DFT results

Task: estimate the DFT (PBEsol) result for diaspore (aluminium oxide hydroxide).
Answer: shear modulus of a randomly oriented polycrystal 120 GPa, isotropic Young's modulus 288 GPa, Poisson coefficient ν in the isotropic approximation 0.201, C<sub>11</sub> 343 GPa, C<sub>12</sub> 92.9 GPa and C<sub>13</sub> 83.3 GPa
In the lab, it shows a shear modulus of 117.2 GPa (by Brillouin spectroscopy, on a single crystal).

Q: What does RPBE give for CoP3 in Im-3?
A: The shear modulus of a randomly oriented polycrystal is 113 GPa, the isotropic Young's modulus is 267 GPa, the Poisson coefficient ν in the isotropic approximation is 0.183, the C<sub>11</sub> is 300 GPa, the C<sub>12</sub> is 61.0 GPa and the C<sub>13</sub> is 61.0 GPa.

Q: What does BLYP give for antifluorite dimagnesium silicide?
A: The shear modulus of a randomly oriented polycrystal is 43.8 GPa, the isotropic Young's modulus is 102 GPa, the Poisson coefficient ν in the isotropic approximation is 0.160, the C<sub>11</sub> is 111 GPa, the C<sub>12</sub> is 19.1 GPa and the C<sub>13</sub> is 19.1 GPa.
In experiments on it, the shear modulus is 47.6 GPa (Voigt average from measured stiffnesses), the Young's modulus is 117 GPa, the Poisson's ratio is 0.18, the C11 is 121 GPa and the C12 is 22 GPa (300 K).

Q: What does PBE0 give for perovskite barium metastannate?
A: The shear modulus of a randomly oriented polycrystal is 103 GPa, the isotropic Young's modulus is 254 GPa, the Poisson coefficient ν in the isotropic approximation is 0.237, the C<sub>11</sub> is 295 GPa, the C<sub>12</sub> is 94.2 GPa and the C<sub>13</sub> is 94.2 GPa.
As measured, it has a shear modulus of 99.9 GPa (ceramic, 298 K, 95% dense), a Young's modulus of 244 GPa (cubic, ceramic, 298 K, about 95% dense) and a Poisson's ratio of 0.221 (polycrystal, 95% dense, ultrasonic pulse-echo).

Q: What does revPBE give for FeAl in Pm-3m?
A: The shear modulus of a randomly oriented polycrystal is 96.1 GPa, the isotropic Young's modulus is 234 GPa and the Poisson coefficient ν in the isotropic approximation is 0.221.
In the lab, FeAl (Pm-3m) shows a Young's modulus of 261 GPa (B2).

Task: estimate the rev-vdW-DF2 result for TlCl (thallium monochloride) in No. 221.
Answer: shear modulus of a randomly oriented polycrystal 11.5 GPa, isotropic Young's modulus 30.2 GPa, Poisson coefficient ν in the isotropic approximation 0.316, C<sub>11</sub> 45.8 GPa, C<sub>12</sub> 18.3 GPa and C<sub>13</sub> 18.3 GPa
Measurements on TlCl (Pm-3m) find a shear modulus of 9 GPa, a Young's modulus of 24 GPa, a Poisson's ratio of 0.33, a C11 of 40.3 GPa (single crystal) and a C12 of 15.5 GPa (cubic, single crystal, 298 K).

Q: What does BEEF-vdW give for Ta<sub>4</sub>AlC<sub>3</sub> in No. 194?
A: The shear modulus of a randomly oriented polycrystal is 152 GPa, the isotropic Young's modulus is 377 GPa, the Poisson coefficient ν in the isotropic approximation is 0.235, the C<sub>11</sub> is 441 GPa, the C<sub>12</sub> is 149 GPa and the C<sub>13</sub> is 146 GPa.
As measured, Ta4AlC3 (P63/mmc) has a shear modulus of 132 GPa (β, 413 MAX phase), a Young's modulus of 324 GPa and a Poisson's ratio of 0.23 (β).

Task: estimate the DFT-LDA result for monazite-type cerous phosphate.
Answer: shear modulus of a randomly oriented polycrystal 56.6 GPa, isotropic Young's modulus 148 GPa, Poisson coefficient ν in the isotropic approximation 0.308, C<sub>11</sub> 277 GPa, C<sub>12</sub> 77.8 GPa and C<sub>13</sub> 74.1 GPa
When it is measured, the shear modulus is 58 GPa (polycrystal) and the Young's modulus is 150 GPa (polycrystal).

Task: estimate the revPBE result for perovskite NaOsO<sub>3</sub>.
Answer: shear modulus of a randomly oriented polycrystal 87.8 GPa, isotropic Young's modulus 219 GPa, Poisson coefficient ν in the isotropic approximation 0.249, C<sub>11</sub> 256 GPa, C<sub>12</sub> 67.2 GPa and C<sub>13</sub> 123 GPa

Task: estimate the HSEsol result for chalcopyrite CGSe.
Answer: shear modulus of a randomly oriented polycrystal 32.9 GPa, isotropic Young's modulus 85.8 GPa, Poisson coefficient ν in the isotropic approximation 0.305, C<sub>11</sub> 100 GPa, C<sub>12</sub> 58.5 GPa and C<sub>13</sub> 60.1 GPa

Q: What does vdW-DF2 give for NaCrSi<sub>2</sub>O<sub>6</sub> in No. 15?
A: The shear modulus of a randomly oriented polycrystal is 70.8 GPa, the isotropic Young's modulus is 177 GPa, the Poisson coefficient ν in the isotropic approximation is 0.247, the C<sub>11</sub> is 205 GPa, the C<sub>12</sub> is 81.1 GPa and the C<sub>13</sub> is 52.1 GPa.

Q: What does r²SCAN+D4 give for LuNi2B2C in I4/mmm?
A: The shear modulus of a randomly oriented polycrystal is 85.6 GPa, the isotropic Young's modulus is 226 GPa, the Poisson coefficient ν in the isotropic approximation is 0.319, the C<sub>11</sub> is 311 GPa, the C<sub>12</sub> is 178 GPa and the C<sub>13</sub> is 138 GPa.
Experimentally, it has a C11 of 293.9 GPa (77 K, ultrasonic phase method) and a C12 of 163.4 GPa (77 K, ultrasonic phase method).